Calculations on CuSi2P3 [Cmc21] with HSE06 yield a calculated band gap of 1.38 eV. With r2SCAN, we obtain for LaScNi4 [F-43m] a calculated band gap of 0.00 eV. Calculations on CuNbSe2 [Pnnm] with HSE06 yield a calculated band gap of 0.23 eV. Calculations on Mg3Ga2P4 [R-3m] with HSE06 yield a calculated band gap of 0.36 eV. Calculations on LiV3O4 [R-3m] with r2SCAN yield a calculated band gap of 0.00 eV. With r2SCAN, we obtain for WIr3 [Pmmn] a calculated band gap of 0.00 eV. Calculations on Bi2GaCuCs2 [P42/m] with r2SCAN yield a calculated band gap of 0.76 eV. Calculations on Ti2CoBeAl2 [Cmcm] with r2SCAN yield a calculated band gap of 0.00 eV. Calculations on BeCuRbTe2 [I-4m2] with HSE06 yield a calculated band gap of 2.25 eV. With G0W0 with spin-orbit coupling, we obtain for AlSbSe4 [I222] a calculated band gap of 2.59 eV. Calculations on Zr5Bi2O13 [P-1] with HSE06 yield a calculated band gap of 4.40 eV. With r2SCAN, we obtain for SnMg7Te8 [F-43m] a calculated band gap of 1.18 eV. With r2SCAN, we obtain for Ga2TiMgB3 [R-3m] a calculated band gap of 0.00 eV. Calculations on SmBr2F [R3m] with HSE06 (remark: 4f levels left out) yield a calculated band gap of 4.81 eV. Calculations on ScMoSi62 [R3m] with HSE06 yield a calculated band gap of 0.77 eV. With r²SCAN+rVV10, we obtain for Hf5In12Sc13CsSe36 [P2/m] a calculated band gap of 0.78 eV. With r²SCANh, we obtain for Zn6Cu12PbGe5S24 [C2] a calculated band gap of 1.01 eV. Calculations on CrSn4O11 [P-1] with HSE06 yield a calculated band gap of 3.14 eV. With PBE0, we obtain for Mg3YSrLiN4 [Pc] a calculated band gap of 3.83 eV. Calculations on Zr30BeIn4CBi18 [P-31m] with r2SCAN yield a calculated band gap of 0.00 eV. Calculations on RhCoBeO4 [Pnma] with r²SCAN+U yield a calculated band gap of 0.00 eV. With HSE06+D3, we obtain for BaKCsO2 [P212121] a calculated band gap of 2.89 eV. Calculations on Ti6Ga2O [Fm-3m] with HSE06 with spin-orbit coupling yield a calculated band gap of 0.31 eV. With r2SCAN, we obtain for Co4HfB4 [I41/acd] a calculated band gap of 0.00 eV. With HSE06, we obtain for ordered Sb2Te1.5Se1.5 [Cm] a calculated band gap of 0.31 eV. In the lab, Sb2Te1.5Se1.5 (alloy) shows an optical gap of 0.09 eV (optical properties). With HSE06, we obtain for WZnN2 [R3m] a calculated band gap of 0.64 eV. Calculations on Bi2KOS2Cl [P4/nmm] with HSE06 yield a calculated band gap of 1.42 eV. With HSE06, we obtain for WTeO5 [P21] a calculated band gap of 2.74 eV. With HSE06, we obtain for CaCdBeSO4F4 [I-4m2] a calculated band gap of 6.58 eV. Calculations on Bi8Ni6Sc6Y3CaK3Se3 [P3m1] with r2SCAN yield a calculated band gap of 0.00 eV. With r2SCAN, we obtain for TaCuS3 [Pnma] a calculated band gap of 0.61 eV. Experimentally, it has an optical gap of 1.0 eV (roughly, at an unstated temperature, by diffuse reflectance, on a powder). With an optimally tuned hybrid, we obtain for AgHoO2 [R-3m] (remark: 4f levels left out) a calculated band gap of 4.27 eV.